| Formula | Symmetry | Case | expt. | Method | Remark | Calculated direct band gap [eV] |
|---|---|---|---|---|---|---|
| KAg2SbS3 | P-1, #2 | - | - | r2SCAN+rVV10, corrected for spin-orbit coupling | - | 1.92 |
| lorandite (TlAsS2) | - | geometry: r2SCAN-rVV10 | band gap = 2.25 eV (lorandite, single crystal, polarized optical spectroscopy) | G₀W₀@PBE | - | 2.50 |
| wurtz-stannite Li2CdGeS4 | - | structure relaxed at the r²SCAN level | band gap = 3.1 eV | r2SCANh | - | 3.46 |
| RbBiGeS4 | P21/c, #14 | - | - | HSE06, corrected for spin-orbit coupling | - | 2.57 |
| Nb3Se5Cl7 | P21/m | - | band gap = 1.49 eV (monoclinic, 300 K) | BEEF-vdW | - | 1.09 |
| BeI2 | I41/acd | - | - | vdW-DF2 | - | 4.00 |
| Tl2BiP2S7 | C2/c, #15 | geometry: r2SCAN-rVV10 | - | HSE | - | 2.89 |
| SmBiW2O9 | Pnma, #62 | - | - | HSE06+D3 | 4f levels left out | 4.51 |
| skutterudite iridium triarsenide | - | - | - | HSEsol | - | 0.91 |
| KInSe2 | C2/c, #15 | geometry: r2SCAN-rVV10 | KInSe2 (C2/c): band gap = 2.71 eV (film, UV/visible spectroscopy) | DD-RSH-CAM with spin-orbit coupling | - | 3.22 |
| tetragonal red lead | - | structure relaxed at the r²SCAN level | - | DD-r2SCANH with spin-orbit coupling | - | 2.63 |
| pyrophanite (MnTiO3) | R-3 | - | - | HSE06+D3 | D3 may have made this false | 3.67 |
| Pb3Bi(PO4)3 | Cc | on the r2SCAN structure | - | HISS | - | 5.72 |
| RbBO2 (rubidium metaborate) | R-3c, #167 | - | - | r²SCAN | - | 4.56 |
| wurtz-stannite AgCd2GaS4 | - | - | band gap = 2.28 eV (single crystal, 297 K, optical absorption edge) | revTPSS | - | 1.21 |
| AsSeI | P21/c, #14 | geometry: r2SCAN-rVV10 | - | HISS | - | 2.39 |